We ran r²SCAN on monoclinic Li2In2GeSe6 (space group Cc, no. 9) and found that its formation enthalpy is -0.8 eV atom⁻¹.
When B2 thallium chloride is calculated with BEEF-vdW, with its ensemble's spread, the formation enthalpy is -1.1 eV atom⁻¹. In the lab, it shows a formation enthalpy of -204.1 kJ/mol (298 K).
We ran r²SCAN on orthorhombic nickel sulfate (space group Cmcm, no. 63) and found that its formation enthalpy is -1.4 eV atom⁻¹. In the lab, it shows a formation enthalpy of -873 kJ/mol (powder, 298.15 K, calorimetry).
We ran rev-vdW-DF2 on cubic HoPt3 (space group Pm-3m, no. 221) and found that its formation enthalpy is -1.1 eV atom⁻¹.